Simulation summary

monoclinic Mg₂GeSiN₄ [Pc]
functional: r2SCAN
calculated largest eigenvalue gap in the neighborhood of the Fermi level: 3.756 eV
calculated HOMO-LUMO energy gap ΔE_HL: 3.756 eV

Mg2SnGeO6 [R3], Bi substituting for Sn, 1 in 4
functional: HSEsol
calculated largest eigenvalue gap in the neighborhood of the Fermi level: 1.569 eV
calculated HOMO-LUMO energy gap ΔE_HL: 1.113 eV
net spin magnetization integrated over the cell: 1 Bohr magnetons
maximum local spin moment: 0.181 Bohr magnetons

monoclinic Ge₆TeSe₅ [Cm], Vac_Ge⁰ (site 4 of 4), 36-atom cell
functional: PBE
calculated largest eigenvalue gap in the neighborhood of the Fermi level: 0.455 eV
calculated HOMO-LUMO energy gap ΔE_HL: 0.000 eV

antifluorite potassium sulphide, Liᵢ⁰, 24-atom cell
functional: PBEsol
calculated largest eigenvalue gap in the neighborhood of the Fermi level: 2.050 eV
calculated HOMO-LUMO energy gap ΔE_HL: 0.000 eV

monoclinic Ga₄Al₂P₅N [C2], Si_Al, 1 in 6
functional: PBEsol
calculated largest eigenvalue gap in the neighborhood of the Fermi level: 0.796 eV
calculated HOMO-LUMO energy gap ΔE_HL: 0.000 eV

hexagonal ordered In₀.₂₅Ga₀.₇₅N [P6₃mc], Ge_Ga, 1 in 12
functional: PBE+D3
calculated largest eigenvalue gap in the neighborhood of the Fermi level: 0.985 eV
calculated HOMO-LUMO energy gap ΔE_HL: 0.000 eV
lab value: In0.25Ga0.75N (alloy, wurtzite, P63mc): band gap 2.71 eV (film, spectroscopic ellipsometry)

trigonal ordered Si₀.₅Ge₀.₅ [P3m1], Sn_Ge (site 2 of 6), 1 in 18
functional: HSE06@PBE
calculated largest eigenvalue gap in the neighborhood of the Fermi level: 0.845 eV
calculated HOMO-LUMO energy gap ΔE_HL: 0.845 eV
lab value: Si0.5Ge0.5 (alloy, amorphous): optical gap 1.43 eV (film, hydrogenated a-Si,Ge:H, about 50 at.% Ge, magnetron sputtered, Tauc plot)

rhombohedral CaZnPI [R3m], Vac_P⁰, 28-atom cell
functional: LDA
remark: doubtful
calculated largest eigenvalue gap in the neighborhood of the Fermi level: 0.989 eV